Calculations on thallium calcium chloride (TlCaCl3) in Cmcm with r2SCAN+rVV10 yield an enthalpy of formation of -2.19 eV atom⁻¹. With DFT (r2SCAN), we obtain for barium rhenium phosphide (BaRe2P2) in I4/mmm an enthalpy of formation of -0.63 eV atom⁻¹. With r2SCAN+rVV10, we obtain for Na5AuO2Se in P4/mmm an enthalpy of formation of -1.23 eV atom⁻¹. With DFT (r2SCAN), we obtain for EuO in Fm-3m an enthalpy of formation of -3.03 eV atom⁻¹. When it is measured, the formation enthalpy is -592 kJ/mol (298 K). Calculations on CaMgBe4As4 in P-3m1 with r2SCAN+rVV10 yield an enthalpy of formation of -0.61 eV atom⁻¹. Calculations on silver copper oxide (AgCuO2) in P6_3/mmc with DFT (r2SCAN) yield an enthalpy of formation of -0.51 eV atom⁻¹. With DFT (r2SCAN), we obtain for K2NiF4-type Sr2SnO4 in I4/mmm an enthalpy of formation of -2.64 eV atom⁻¹. With DFT (r2SCAN), we obtain for RbBF4 in Pnma an enthalpy of formation of -3.25 eV atom⁻¹. In experiments on it, the formation enthalpy is -1880 kJ/mol (298.15 K, National Bureau of Standards critical evaluation of thermochemical measurements). Calculations on thorium scandium antimonide (ThScSb) in I4/mmm with r2SCAN+rVV10 yield an enthalpy of formation of -0.83 eV atom⁻¹. With r2SCAN+rVV10, we obtain for NaAsSe2 in Cc an enthalpy of formation of -0.64 eV atom⁻¹. With DFT (r2SCAN), we obtain for ordered Cs0.5Na0.5Pd2P2 in Pmc2_1 an enthalpy of formation of -0.54 eV atom⁻¹. With r2SCAN+rVV10, we obtain for Ce3Ru2B2N3 in I4/mmm an enthalpy of formation of -1.21 eV atom⁻¹. Calculations on Pt3Ga2Ge5 in I4/mmm with DFT (r2SCAN) yield an enthalpy of formation of -0.25 eV atom⁻¹. With r2SCAN+D4, we obtain for Zn3SbI3 in R3m an enthalpy of formation of -0.36 eV atom⁻¹. Calculations on Li8HgCd3Cl16 in Pm with r2SCAN+rVV10 yield an enthalpy of formation of -1.73 eV atom⁻¹. Calculations on rock-salt YTe with r2SCAN+rVV10 yield an enthalpy of formation of -1.54 eV atom⁻¹.